Crystal	Symmetry	System	Theory	Remark	Result	measured
NiSi	-	(001)-oriented film, about 9 Å thick, with Fe for the outermost Ni	DFT-r2SCAN	-	total magnetic moment per atom 0.2 Bohr magnetons per atom	-
Nb₃Sb	Pm3̄n	-	rSCAN	-	V/N 19 A^3/atom	volume 18.24 Å³/atom (diffraction)
Ga₃PN₂	P1̄	-	DFT-PBEsol	-	V/N 14 A^3/atom	-
InAlAsSb(112̄0) surface	P3m1	10.8 Å film	DFT-PBEsol	-	ionization potential 5.0 eV	-
NbWSSe₃	P3m1	neutral Se-on-S antisite (Se_{S}), 24-atom cell	PBE+D3(BJ)	-	average DOS within approximately ±0.4 eV of the Fermi level 0.392 states/eV per atom	-
Hf₂CSi	Imm2	B atom occupying a C lattice site (B_{C}), 1 in 8	DFT-r2SCAN	-	substitution energy E_sub -0.5 eV	-
thenardite (Na2SO4)	Fddd	(010) surface, 7.3 Å film	HSE03	-	ionization potential 7.5 eV	-
α-AlF₃	-	-	HSE06@PBE	-	calculated largest energy gap near the Fermi level 10.21 eV; calculated E_gap (HOMO-LUMO) 10.21 eV	band gap 11.0 eV (approximate value)
RuCuAl	Fmmm	neutral Cu vacancy (V_{Cu}), 24-atom cell	DFT-PBE	-	mean outward displacement of first-shell atoms from the defect site -0.083 Å; maximum host-atom displacement Δr_max 0.156 Å	-
Al₆Ga₂PAs₇	Cm	-	revPBE	-	enthalpy of mixing ΔH_mix from the Cm end members Ga₈PAs₇ and Al₈PAs₇ 4.169 meV/atom	-
GeSi₄C	P3m1	neutral C vacancy (V_{C}), 24-atom cell	DFT-PBE	-	average DOS within approximately ±0.4 eV of the Fermi level 0.154 states/eV per atom	-
W4Se7Te	P3m1	neutral Se vacancy (site 7 of 7), 36-atom cell	GFN1-xTB (tight binding)	-	calculated largest energy gap near the Fermi level 0.279 eV; calculated E_gap (HOMO-LUMO) 0.279 eV	-
Ge₃Si₅	Amm2	neutral Si vacancy (V_{Si}) (next to 2 Ge and 2 Si), 32-atom cell	rev-vdW-DF2	-	calculated E_gap (HOMO-LUMO) 0.000 eV	-
Al₄SnGeSi₂O₁₄	Cm	-	PBE+D3(BJ)	doubtful: it includes the strain energy of another functional's geometry	enthalpy of formation -2.5 eV atom⁻¹	-
InBP2	R3m	(11-20) surface, 5.4 Å film	DFT-r2SCAN	-	surface energy γ 0.2 J/m²	-
antifluorite Rb2Se	Fm-3m	(110) surface, 11.5 Å film	PBE+D3	-	E_vac − E_CBM 1.8 eV	-
Co3NiSi4	P21	-	DFT-PBE	-	average DOS within approximately ±0.4 eV of the Fermi level 0.366 states/eV per atom	-
tetragonal BaPbO3	I4/mcm	F substituting for O (6-fold site), 8.33% F	DFT-PBEsol	-	calculated E_gap (HOMO-LUMO) 0.000 eV	-
BVS₄(100) surface	I4̄	12.6 Å film	DFT-PBEsol	-	⟨dNN⟩ 1.944 Å; slab thickness between the outermost nuclei 12.23 Å; shortest interatomic distance 1.802 Å	-
SnGeTe₂(110) surface	P4/mmm	12.2 Å film	DFT-r2SCAN	-	ionization potential 4.1 eV	-
NbWSi₄(010) surface	P2₁/m	4.6 Å film	DFT-PBE	-	work function φ 4.4 eV	-
Sc₂Pt₃Si₂(010) surface	Pbam	13.1 Å film	vdW-DF-cx	doubtful: it includes the strain energy of another functional's geometry	surface energy γ 2.2 J/m²	-
HfNb2CN2	P-3m1	-	DFT-PBEsol	-	average DOS within approximately ±0.2 eV of the Fermi level 0.360 states/eV per atom	-
Ag₈O₃F	P3̄m1	-	SevenNet-l3i5 (machine-learned potential)	-	G_Hill 26.78 GPa; modulus of elasticity (Hill average) 73.96 GPa; c11 132.5 GPa; c12 78.21 GPa; c13 85.47 GPa; c33 181.2 GPa	-